First-principles data

Within PBEsol, rutile MgF2 (P42/mnm) (-4.5% uniaxial strain along [100]) is found to have a calculated E_gap of 7.0 eV. When unstrained MgF2 (P42/mnm) is measured, the band gap is 12.4 eV (reflectance).